formula; symmetry; case; functional; result; experiment
Hg3S2Te; C2; bromine atom occupying a sulfur lattice site, 1 in 8; PBE+D3(BJ); "lattice constant a 7.582 Å; cell parameter along the b axis 4.280 Å; c-axis length 9.812 Å; average nearest-neighbor distance at the 2-coordinate dopant site 2.830 Å; ΔV/V (per-atom volumes) 1.170 %"; -
Hf2TaC3; I4/mmm; -; GGA-PBEsol; "lattice constant a 3.222 Å; c-axis length 13.64 Å; ρ_calc 13.46 g/cm³; mean NN distance 2.248 Å; shortest interatomic distance d_min 2.227 Å"; -
24H-CdI2; P3m1; -; r2SCAN+D3(BJ); "lattice constant a 4.258 Å; c-axis length 82.87 Å; ρ_calc 5.609 g/cm³; mean NN distance 3.000 Å; average interlayer spacing 6.906 Å"; "a = 4.24, c = 88.8 Å (diffraction); CdI2 (α): density 5.67 g/cm³"
BaAgO2; Cmcm; -; GGA-PBE; "lattice constant a 3.906 Å; cell parameter along the b axis 17.46 Å; c-axis length 4.372 Å; ρ_calc 6.175 g/cm³; mean NN distance 2.224 Å; shortest interatomic distance d_min 2.096 Å"; -
B20 NiSi; -; indium atom occupying a silicon lattice site, 6.25% In; GGA-PBE; "lattice constant a 4.556 Å; average nearest-neighbor distance at the 7-coordinate dopant site 2.600 Å; ΔV/V (per-atom volumes) 2.491 %"; -
InAlPSb; P3m1; lead atom occupying an aluminum lattice site, 1 in 9; GGA-PBEsol; "lattice constant a 4.287 Å; c-axis length 6.977 Å; average nearest-neighbor distance at the 4-coordinate dopant site 2.820 Å; ΔV/V (per-atom volumes) 2.023 %"; -
Ta3NbS8; Pmm2; phosphorus atom occupying a sulfur lattice site (site 1 of 4), 1 in 16; PBE+D3(BJ); "lattice constant a 3.301 Å; cell parameter along the b axis 11.45 Å; c-axis length 5.724 Å; average nearest-neighbor distance at the 3-coordinate dopant site 2.472 Å; ΔV/V (per-atom volumes) -1.472 %"; -
FeCo4; C2/m; -; GGA-PBEsol; "lattice constant a 8.177 Å; cell parameter along the b axis 2.473 Å; c-axis length 6.058 Å; ρ_calc 9.063 g/cm³; mean NN distance 2.442 Å; ∠(a, c) of the conventional cell 119.3 degrees"; -
W2Mo2SSe7; P3m1; -; PBE+D3(BJ); "lattice constant a 3.262 Å; c-axis length 25.36 Å"; -
Ti3PtSi4; Pm; zirconium atom occupying a titanium lattice site (site 3 of 3), 1 in 12; GGA-PBEsol; "lattice constant a 4.935 Å; cell parameter along the b axis 3.719 Å; c-axis length 6.397 Å; average nearest-neighbor distance at the 7-coordinate dopant site 2.662 Å; ΔV/V (per-atom volumes) 1.383 %"; -
tsumgallite (HGaO2); -; -; GGA-PBEsol; "lattice constant a 9.800 Å; cell parameter along the b axis 2.975 Å; c-axis length 4.472 Å; ρ_calc 5.232 g/cm³; mean NN distance 1.387 Å; shortest interatomic distance d_min 1.043 Å"; a = 9.791, b = 2.973, c = 4.517 Å (293 K, diffraction, on the paper's own axes), density 5.23 g/cm³ (orthorhombic, 298 K)
Fe5Co4Ni; Cmmm; manganese atom occupying an iron lattice site (next to 4 Co and 4 Ni), 10% Mn; GGA-PBEsol; "lattice constant a 3.944 Å; cell parameter along the b axis 19.76 Å; c-axis length 2.831 Å; average nearest-neighbor distance at the 8-coordinate dopant site 2.432 Å; ΔV/V (per-atom volumes) 0.518 %"; -